DFT results

r2SCAN predicts that the (001) surface of TiV3 [Cmcm] (4.2 Å film) has a γ_surf of 2.20 J/m².

HSE06+D3(BJ) predicts that MoReS4 [C2/m] has a near-Fermi-level density of states (DOS, window half-width ≈ 0.4 eV) of 0.263 states/eV per atom.

TASK gives a sheet of platinum disulfide [P63mc] (1 layer) an E_vac − E_CBM of 4.33 eV.

r2SCAN predicts that Y-site Lu (LuY) (next to 6 S) in Y6Se2S3 [C2/m] (1 in 18) has a near-Fermi-level density of states (DOS, window half-width ≈ 0.4 eV) of 0.571 states/eV per atom.

LDA predicts that the (010) surface of Pt3S2Se2Te2 [Cm] (7.7 Å film) (remark: doubtful: it includes the strain energy of another functional's geometry) has a γ_surf of 1.19 J/m².

PBEsol predicts that Sr2GeNAs [P21/m] has a bulk modulus K of 52 GPa.

HSE06+D3 gives a sheet of Sn2TeSe6 [C2/m] (2 layers) a calculated smallest direct gap of 1.608 eV.

HSE06 gives the (110) surface of AgZn4 [I4/m] (8.7 Å film) (remark: doubtful) a near-Fermi-level density of states (DOS, window half-width ≈ 0.2 eV) of 0.232 states/eV per atom.

r2SCAN gives a neutral Ti-on-In antisite (TiIn) in Ti3InN2 [P63/mmc] (48-atom cell) a mean outward relaxation of the nearest neighbours around the defect of -0.004 Å and a maximum displacement of a host atom from its unrelaxed position of 0.036 Å.

HSE06 gives Pd-site Pt (PtPd) (site 1 of 3) in Pd4NiCuSn2 [Pmmm] (25% Pt) a near-Fermi-level density of states (DOS, window half-width ≈ 0.4 eV) of 0.279 states/eV per atom.

PBEsol predicts that the (111) surface of Rb2RuI6 [Fm-3m] (6.4 Å film) has a magnetization M of 0.22 Bohr magnetons per atom.

HSE06 gives BaCo2P2O8 [P-3] a unit-cell parameter a of 5.344 Å and a c of 8.119 Å. In experiments on it, a = 5.223, c = 8.261 Å (diffraction).

r2SCAN predicts that a (10-10) film of Nb2CoAl3 (about 13 Å thick (on the ordered crystal's own axes)) has a calculated E_g of 0.00 eV.

PBEsol predicts that ScZn4Ga2 [P2/m] has a volume per atom of 15.8 Å³ per atom.

MS2 predicts that a (010) film of KCNS (about 13 Å thick, with O for the outermost S) has a VBM depth below vacuum of 5.79 eV.

PET-OMat-S (machine-learned potential) predicts that B-site Ga (GaB) in LaRu2In2B [P4/mmm] (1 in 4) has a substitution energy of -0.07 eV.

OFR2 predicts that In8AlGaP4Sb6 [C2] (remark: doubtful: it includes the strain energy of another functional's geometry) has a mixing energy relative to In4AlP2Sb3 and In4GaP2Sb3 in the Imm2 structure of 0.456 meV atom⁻¹.

r2SCAN predicts that a neutral Ta vacancy (VTa) (site 1 of 2) in HfTa2Nb3C6 [P3m1] (48-atom cell) has a mean outward relaxation of the nearest neighbours around the defect of 0.067 Å and a maximum displacement of a host atom from its unrelaxed position of 0.100 Å.

r2SCAN+SOC gives a neutral vanadium vacancy (Vac_V) (site 3 of 5) in V14MoIr [P4/mmm] (32-atom cell, from the pure elements) (remark: doubtful: it includes the strain energy of another functional's geometry) an energy of formation of 2.28 eV.

HSE06 predicts that K2ThAu2Te4 [C2/m] has a smallest interatomic separation of 2.697 Å.

MACE-MPA-0 (machine-learned potential) predicts that Ir4As4TeSe3 [R3] has a heat of formation of -0.48 eV atom⁻¹.

MACE-MPA-0 (machine-learned potential) predicts that a neutral Ba vacancy (next to 9 Ba, 1 In and 3 Mg) in Ba6Mg2In [Fmmm] (27-atom cell, from the pure elements) has an energy of formation of 1.15 eV.

LDA gives a neutral Pt-on-Ir antisite (PtIr) in BaIrPtGa2 [P4/nmm] (30-atom cell) a near-Fermi-level density of states (DOS, window half-width ≈ 0.4 eV) of 0.445 states/eV per atom.

PBEsol+D3(BJ) predicts that the (110) surface of calcium squarate [I41/amd] (4.9 Å film) has an E_vac − E_CBM of 2.94 eV.

optB88-vdW gives P-site Si (SiP) in BaMg2P2 [I4/mmm] (1 in 18) a calculated E_gap (HOMO-LUMO) of 0.000 eV.

PBEsol predicts that Pd7CuAs2 [I4/mmm] has a c33 of 207.1 GPa, a c44 of 64.76 GPa, a ν (Hill average) of 0.367, an aggregate compressional wave velocity V_P of 4.792 km/s, a polycrystalline shear wave velocity of 2.194 km/s and an elastic Debye temperature θ_D of 296.3 K.

SevenNet-l3i5 (machine-learned potential) gives Ru2CoNi2Al5 [P4/mmm] an isotropic shear modulus μ (Hill approximation) of 66.92 GPa, a VRH-averaged elastic modulus E of 179.4 GPa, a c11 of 269.8 GPa, a c12 of 155.8 GPa, a c13 of 141.4 GPa and a c33 of 274.4 GPa.

HSE06 predicts that the (100) surface of TaNb2Ge2 [P4/mbm] (10.2 Å film) has a work function Φ of 4.30 eV.

HSE06 predicts that Te-site Sb (SbTe) (4-fold site) in Cs2Te3 [Immm] (1 in 21) (remark: doubtful: the cells may differ in a second way, such as a distortion that only some of them made, so their differences needn't come from the stated change) has a substitution energy of 0.36 eV.

r2SCAN+SOC gives Al-site Tl (TlAl) in AuAl [P-31m] (1 in 18) (remark: doubtful: it includes the strain energy of another functional's geometry) a substitution energy of 1.70 eV.

HSE06 gives Sc-site Ca (CaSc) in Y4ScAs5 [I4/m] (1 in 4) a near-Fermi-level density of states (DOS, window half-width ≈ 0.4 eV) of 0.107 states/eV per atom.

PET-OMat-S (machine-learned potential) predicts that a neutral H interstitial (H_i) in Sc2MnPt9 [P4/mmm] (24-atom cell, from the pure elements) has an energy of formation of 0.35 eV.